DFT results

compound	symmetry	system	method	remark	calculated band gap [eV]	experiment
triclinic Mg2AgGaTe3Se	P1	-	CAM-B3LYP	-	4.40	-
rhombohedral WCo3Si4	R3	-	LAK	-	0.00	-
W4VB6	Cmmm	on the lattice of Ta4VB6	GGA-PBEsol	-	0.00	-
β-InSe	-	+1% [0001] uniaxial strain	HSE06+D3	-	1.34	unstrained InSe (P63/mmc): band gap = 1.34 eV (12 K, photoluminescence)
tetragonal InNbPt2	P4/mmm	-	GGA-PBEsol	-	0.00	-
cubic Pb3ZnSe4	P-43m	-	r²SCAN	doubtful: the gap is so narrow that the bands may be crossed or inverted	0.13	-
AgCuZnSnTe4	Ama2	-	EV93	-	0.00	-
orthorhombic Sc2S3	Fddd	(001) in-plane biaxial strain of +2.4%, no out-of-plane cell relaxation	HSE	-	2.09	unstrained Sc2S3 (Fddd): band gap = 2.8 eV
hexagonal SrCaNI	P-6m2	ordering with P3m1 symmetry, 0% of pairs unlike	HSE	-	3.02	-
rhombohedral YMn3Al3GaO12	R-3	magnetic ordering: UUD	GGA-PBEsol	-	1.93	-
K2PbCl4	C2/m	-	HSE	-	4.40	-
cubic Nb6FeRh	Pm-3	-	WC	-	0.00	-
tetragonal Cs2InF5	P4/mmm	(001) biaxial strain, ε = +1.5%	RS-DDH	-	9.85	-
RuFeP4	P2/m	+2% biaxial strain in the (001) plane	B1WC	-	1.19	-
MoCu2	I4/mmm	-	HSEsol	-	0.00	-
trigonal Nb2Ru	P-3m1	-	DFT-LDA	-	0.00	-
C4H9NO4Se	Pc	-	r2SCAN+D3(BJ)	-	4.18	-
tetragonal In3Ga2As3Sb2	I-4m2	-1.6% [100] uniaxial strain	TM	doubtful: the cell isn't fully relaxed	0.00	-
tetragonal V4W5	I4/mmm	-	GAM	-	0.00	-
orthorhombic BaPbSn2O6	Pmm2	-	DFT-LDA	-	0.89	-
orthorhombic NbIr	Pmma	-	GGA-PBEsol	-	0.00	NbIr (phase not stated): band gap = 0 eV (a metal, no gap)
hexagonal MnRhAs	P-62m	moments aligned in the same direction	PBEsol+SOC	-	0.00	-
HgO	R3m	-	revTPSS	doubtful: it relaxed to a cell whose proportions differ from the given one's by over 8%	0.00	HgO (Pnma): band gap = 2.2 eV (at an unstated temperature)
Pb5ZnS3Te3	P3m1	-	HSE	-	0.99	-
orthorhombic CuPbMg2O4	Pmm2	fixed CdPbMg2O4 cell	DFT-LDA	-	0.00	-
HfCo4Ga3	I4/mmm	-	mBEEF	-	0.00	-
orthorhombic Hf2TiSiO8	Cmm2	(001) biaxial strain, ε = -2%	HSE	-	3.84	-
NaLaNiCuAs2	P-6m2	-1.6% biaxial strain in the (0001) plane	HSE	-	0.00	-
monoclinic NaLiInGaS4	C2	-	HSE	-	2.73	-
rhombohedral WHf3S4Se4	R3m	-	AM05	-	0.00	-
Pd3InSn2Sb6	R-3	-	optB88-vdW	-	0.00	-
orthorhombic PbLaAgS2Se	Cmcm	-	AM05	-	1.59	-